Simulation summary

At the SevenNet-0 (machine-learned potential) level, NiAgIn4 (P4/mmm) shows a lowest optical phonon frequency at Γ (imaginary shown as negative) of 55.50 1/cm.

At the HSE06 hybrid DFT level, TiPt2Ga (P63/mmc) shows a lowest optical phonon frequency at Γ (imaginary shown as negative) of 43.02 1/cm.

According to PET-OMAD-S (machine-learned potential), In₄BNP₄ (R3m) has a lowest optical phonon frequency at Γ (imaginary shown as negative) of 37.76 1/cm.

According to DFT-LDA, PbSi₃CGe₃ (Pmm2) has a lowest optical phonon frequency at Γ (imaginary shown as negative) of 84.89 1/cm.

According to DFT (PBEsol), TaTiSiC₃ (P3m1) has a lowest optical phonon frequency at Γ (imaginary shown as negative) of 92.10 1/cm.

At the r2SCAN meta-GGA level, full-Heusler MnNi₂Al shows a lowest optical phonon frequency at Γ (imaginary shown as negative) of 194.7 1/cm.

According to DFT (PBEsol), AgZrZn₂ (P4/mmm) has a lowest optical phonon frequency at Γ (imaginary shown as negative) of 115.9 1/cm.

According to SOGGA11, ZnBiO₂I (I4mm) (remark: doubtful: it relaxed to a cell whose proportions differ from the given one's by over 8%) has a lowest optical phonon frequency at Γ (imaginary shown as negative) of 63.59 1/cm.

According to DFT (PBEsol), InGa3AsSb3 (Cm) has a lowest optical phonon frequency at Γ (imaginary shown as negative) of 36.55 1/cm.

According to r2SCAN meta-GGA, GeV₃C₃Sn (Amm2) has a lowest optical phonon frequency at Γ (imaginary shown as negative) of 77.33 1/cm.

According to DFT (PBEsol), CaMg₂Sb₂ (P3̄m1) (biaxially strained by +2% in the (0001) plane) has a lowest optical phonon frequency at Γ (imaginary shown as negative) of 74.70 1/cm, a Tr(κL)/3 at 300 K of 4.311 W/m-K, a κL perpendicular to c at 300 K of 4.393 W/m-K, a phonon thermal conductivity along the c-axis at 300 K of 4.146 W/m-K and an isotopically pure lattice thermal conductivity κ_pure at 300 K, averaged over x, y and z of 4.359 W/m-K. Experiment gives unstrained CaMg2Sb2 (P-3m1) a thermal conductivity of 4.55 W/(m K) (polycrystal, 295 K, laser flash).

At the r2SCAN meta-GGA level, 1T-palladium diselenide (uniaxial [0001] strain of +2%) shows a lowest optical phonon frequency at Γ (imaginary shown as negative) of 139.9 1/cm.

According to MACE-MPA-0 (machine-learned potential), Lu₄PAsBiSb (P2/m) (in the unit cell of Sc₄PAsBiSb) has a lowest optical phonon frequency at Γ (imaginary shown as negative) of 48.55 1/cm.

At the PET-OMat-S (machine-learned potential) level, MoV3C4 (Pmm2) shows a lowest optical phonon frequency at Γ (imaginary shown as negative) of 109.8 1/cm.

According to PET-OMat-S+D3(BJ) (machine-learned potential), Na2PtI6 (R-3) (+1.5% uniaxial strain along [11-20]) has a lowest optical phonon frequency at Γ (imaginary shown as negative) of 38.91 1/cm.

According to DFT (PBEsol), Ba₂SrAu (P4/mmm) has a lowest optical phonon frequency at Γ (imaginary shown as negative) of 42.85 1/cm, a phonon contribution to the basal-plane electrical resistivity at 300 K of 39.90 μΩ-cm, an e-ph resistivity at 300 K (I ∥ c) of 47.47 μΩ-cm, an EPC constant λ of 0.247 and an electronic MFP λe (T = 300 K) of 6.199 nm.

At the r2SCAN meta-GGA level, RbKSb2S4 (C2) (-0.8% biaxial strain in the (001) plane) shows a lowest optical phonon frequency at Γ (imaginary shown as negative) of 39.31 1/cm.

At the DFT-LDA level, TlAlPAs (P4̄m2) shows a lowest optical phonon frequency at Γ (imaginary shown as negative) of 36.88 1/cm.

According to DFT (PBEsol), Zn₃Al₂Te₆ (R3) has a lowest optical phonon frequency at Γ (imaginary shown as negative) of 41.03 1/cm, an average high-frequency dielectric constant of 8.584, a n_avg (long-wavelength limit, mean over directions) of 2.930 and a ne − no of 0.045.

At the DFT (PBEsol) level, TiRhAl5 (P4/mmm) shows a lowest optical phonon frequency at Γ (imaginary shown as negative) of 163.6 1/cm, a phonon contribution to the basal-plane electrical resistivity at 300 K of 14.62 μΩ-cm, an e-ph resistivity at 300 K (I ∥ c) of 21.74 μΩ-cm, an EPC constant λ of 0.374 and an electronic MFP λe (T = 300 K) of 9.534 nm.

According to BEEF-vdW, ordered Ba₀.₅Ca₀.₅AgAs (P3̄m1) (biaxially strained by +2% in the (112̄0) plane) (remark: doubtful: differences from other cells or methods may come from unequal k-meshes, smearings or other settings) has a lowest optical phonon frequency at Γ (imaginary shown as negative) of 37.95 1/cm.

According to DFT-LDA, yttrium sesquioxide (P6₃/mmc) has a lowest optical phonon frequency at Γ (imaginary shown as negative) of -74.93 1/cm.

At the DFT (PBEsol) level, YIrP (P6̄2m) shows a lowest optical phonon frequency at Γ (imaginary shown as negative) of 57.58 1/cm, a phonon contribution to the basal-plane electrical resistivity at 300 K of 367.7 μΩ-cm, an EPC constant λ of 0.786 and an electronic MFP λe (T = 300 K) of 2.343 nm.

According to HSE06 hybrid DFT, LaCdAsO (P4/nmm) has a lowest optical phonon frequency at Γ (imaginary shown as negative) of 47.63 1/cm.